{"compound": "gallium germanium telluride (GaGeTe)", "space_group": "R-3m", "method": "DFT (LDA)", "remark": "doubtful: it includes the strain energy of another functional's geometry", "E_form [eV/atom]": -0.20}
{"compound": "zeta-Nb4C3", "system": "boron substitutional on carbon (site 2 of 2), site fraction 1/12", "method": "RPBE", "remark": "doubtful: it includes the strain energy of another functional's geometry", "substitution energy E_sub [eV]": 0.29}
{"compound": "SeS", "space_group": "P4/mmm", "system": "(001) surface, 13.7 Å film", "method": "DFT (LDA)", "DOS within ~0.2 eV of EF [states/eV per atom]": 0.420}
{"compound": "wurtzite cadmium sulphide", "system": "indium substitutional on cadmium, site fraction 1/18", "method": "PBE+D3(BJ)", "remark": "doubtful: it includes the strain energy of another functional's geometry", "substitution energy E_sub [eV]": 0.78}
{"compound": "InGa5P3SbAs2", "space_group": "Pm", "method": "DFT (PBEsol)", "remark": "doubtful: the gap is so narrow that the bands may be inverted", "harmonic average of the effective mass of holes over crystal directions [m₀]": 0.088}
{"compound": "hexagonal lanthana", "space_group": "P-3m1", "method": "DFT (PBE)", "E_form [eV/atom]": -3.33, "expt.": "formation enthalpy -1793 kJ/mol (298 K, combustion calorimetry)"}
{"compound": "In3NAs2", "space_group": "P3m1", "system": "(11-20) surface, 4.0 Å film", "method": "DFT (PBE)", "E_vac − E_VBM [eV]": 5.25}
{"compound": "ZrPtSSe3", "space_group": "P3m1", "method": "rev-vdW-DF2", "lattice parameter along the a axis [Å]": 3.705, "unit-cell edge length c [Å]": 11.21}
{"compound": "W3S4Se2", "space_group": "Cm", "system": "sheet, 1 layer", "method": "LAK", "average electron effective mass [m₀]": 0.35}
{"compound": "In2GaB3N3P3", "space_group": "P31m", "method": "DFT (PBE)", "volume [Å^3/atom]": 13.4}
{"compound": "TaNb2WO8", "space_group": "P-1", "method": "DFT (PBEsol)", "remark": "doubtful: the cell and its end members may not have kept one structure", "ΔE_mix vs. C2/m Nb3WO8 and C2/m Ta3WO8 [meV atom⁻¹]": -0.842}
{"compound": "In2Ga3AlSb6", "space_group": "P3m1", "system": "cadmium substitutional on indium (site 2 of 2), site fraction 1/6", "method": "DFT (r2SCAN)", "lattice parameter along the a axis [Å]": 4.406, "⟨d⟩ from the doped site to its 4 NNs [Å]": 2.766, "relative variation of the volume per atom [%]": -0.319}
{"compound": "ordered MoSSe0.5Te0.5", "space_group": "P3m1", "system": "iodine substitutional on tellurium, 11.1% I doping", "method": "rVV10", "lattice parameter along the a axis [Å]": 3.342, "unit-cell edge length c [Å]": 13.08, "⟨d⟩ from the doped site to its 3 NNs [Å]": 2.810, "relative variation of the volume per atom [%]": -0.097}
{"compound": "Be5O4S", "space_group": "R3m", "system": "neutral beryllium vacancy defect (site 4 of 5), 40-atom supercell, referenced to the pure elements", "method": "MACE-MPA-0 (machine-learned potential)", "formation enthalpy [eV]": 3.86}
{"compound": "TiSiC2", "space_group": "R3m", "system": "boron substitutional on carbon (next to 1 Si and 3 Ti), site fraction 1/14", "method": "DFT (r2SCAN)", "lattice parameter along the a axis [Å]": 3.186, "unit-cell edge length c [Å]": 16.19, "⟨d⟩ from the doped site to its 4 NNs [Å]": 2.075, "relative variation of the volume per atom [%]": 1.111}
{"compound": "La2CrO6", "space_group": "I-42m", "method": "DFT (r2SCAN)", "computed band gap [eV]": 2.51, "expt.": "La2CrO6 (C2/c): band gap 2.39 eV (powder, diffuse reflectance absorption edge)"}